DFT results

1. quartz (SiO2) (space group P3121), (0001)-plane biaxial strain: +1.5%: PBE+D3 average volume per atom 12.4 A^3/atom [measured: unstrained SiO2 (P3221): volume 13.03 Å³/atom (diffraction)]
2. Ta3AlC (space group Pm-3m): DFT-PBEsol average volume per atom 15.4 A^3/atom